Q: What does DFT-PBEsol give for tetragonal CaO4W (-1% uniaxial deformation along [001])?
A: The volume is 12.7 Å^3/atom.
As measured, unstrained CaO4W (I41/a) has a volume of 13.03 Å³/atom (diffraction).

Q: What does DFT-PBEsol give for tetragonal CaTe2 (space group I4/mcm, no. 140)?
A: The volume is 30.0 Å^3/atom.

Q: What does DFT (LDA) give for triclinic Bi4MgO8 (space group P-1, no. 2) (+2% (001) biaxial strain)?
A: The volume is 15.1 Å^3/atom.

Q: What does DFT-r2SCAN give for monoclinic C3Si3Sn2 (space group Pm, no. 6) (+1% (100) biaxial strain)?
A: The volume is 15.3 Å^3/atom.

Q: What does DFT (LDA) give for SrCa2LaRh (space group P4/mmm)?
A: The volume is 33.8 Å^3/atom.

Q: What does DFT-PBEsol give for base-centered orthorhombic (BCO) NiTi?
A: The volume is 13.3 Å^3/atom.
Measurements on NiTi (P21/m) find a volume of 13.73 Å³/atom (diffraction).

Task: estimate the r2SCAN+rVV10 result for TlSe-type In0.5Ga0.5Te (at 1 GPa).
Answer: volume 28.8 Å^3/atom

Task: estimate the rev-vdW-DF2 result for orthorhombic BSe (space group Fmm2, no. 42).
Answer: volume 16.5 Å^3/atom

Task: estimate the DFT-r2SCAN result for PtAu (space group Pmma).
Answer: volume 16.5 Å^3/atom

Q: What does PET-MAD-S 1.6 (machine-learned potential) give for GaAl2As3 (space group P31m)?
A: The volume is 22.9 Å^3/atom.

Task: estimate the vdW-DF3-opt1 result for CaMg3Se4 (space group Cm).
Answer: volume 28.0 Å^3/atom

Q: What does WC give for Cd2STe (space group P3m1)?
A: The volume is 29.1 Å^3/atom.

Task: estimate the optB88-vdW result for trigonal GeMoSi (space group P3212, no. 153) (at 6 GPa).
Answer: volume 14.2 Å^3/atom

Q: What does MS1 give for tetragonal Ga3NiRh2 (space group P4/mmm, no. 123)?
A: The volume is 12.9 Å^3/atom.

Task: estimate the rigid-ion Morse (force field) result for layered perovskite O4Sr2Ti.
Answer: volume 13.8 Å^3/atom
Experiment gives O4Sr2Ti (I4/mmm) a volume of 13.58 Å³/atom (diffraction).

Q: What does MACE-MPA-0 (machine-learned potential) give for W3Pt (space group P2/m)?
A: The volume is 15.9 Å^3/atom.

Task: estimate the DFT-HSE06 result for trigonal Cd3MgSeTe3 (space group P3m1, no. 156) (-0.75% uniaxial deformation along [11-20]).
Answer: volume 33.2 Å^3/atom

Task: estimate the MS0 result for ScS2 (space group C2/m).
Answer: volume 20.0 Å^3/atom

Task: estimate the DFT-HSE06 result for trigonal FeTa2 (space group P-3m1, no. 164) (at 2.5 GPa).
Answer: volume 15.2 Å^3/atom

Q: What does rVV10 give for VCdI4 (space group C2/m)?
A: The volume is 34.5 Å^3/atom.

Q: What does DFT-r2SCAN give for orthorhombic Cd3Hg2S4Te (space group Imm2, no. 44)?
A: The volume is 27.4 Å^3/atom.

Task: estimate the DFT (LDA) result for Ti2AlAg (space group P4/mmm).
Answer: volume 15.5 Å^3/atom

Q: What does EAM (force field) give for CuAl3 (space group P-3m1)?
A: The volume is 15.6 Å^3/atom.

Q: What does MS2 give for orthorhombic Ge2Mo (space group Fddd, no. 70) (remark: doubtful: it relaxed to a cell whose proportions differ from the given one's by over 8%)?
A: The volume is 14.8 Å^3/atom.
Measurements on Ge2Mo (Pnma) find a volume of 15.65 Å³/atom (diffraction).

Q: What does PET-OMAD-S (machine-learned potential) give for xenotime YPO4 (space group I41/amd)?
A: The volume is 11.9 Å^3/atom.
As measured, it has a volume of 11.94 Å³/atom (diffraction).

Task: estimate the DFT-PBEsol result for rhombohedral CsIrS2 (space group R-3m, no. 166).
Answer: volume 25.2 Å^3/atom

Q: What does r2SCAN-L give for cubic BaFeO3 (space group Pm-3m, no. 221) (+2.4% (111) biaxial strain)?
A: The volume is 12.6 Å^3/atom.
Measurements on unstrained BaFeO3 (R3m) find a volume of 13.08 Å³/atom (293 K, diffraction).

Task: estimate the DFT-r2SCAN result for monoclinic Cr2N6Ti3V (space group C2/m, no. 12).
Answer: volume 9.2 Å^3/atom

Q: What does DFT (LDA) give for hexagonal BaMgOPo (space group P63mc, no. 186)?
A: The volume is 27.1 Å^3/atom.

Task: estimate the DFT-HSE06 result for rhombohedral LaNSbZn (space group R3m, no. 160).
Answer: volume 23.1 Å^3/atom

Q: What does DFT-PBEsol give for Ba2Sc2O5 (space group C2/m)?
A: The volume is 16.1 Å^3/atom.

Q: What does MS0 give for tetragonal Ga4Sb2SnTe (space group I-42m, no. 121) (at 2 GPa)?
A: The volume is 28.1 Å^3/atom.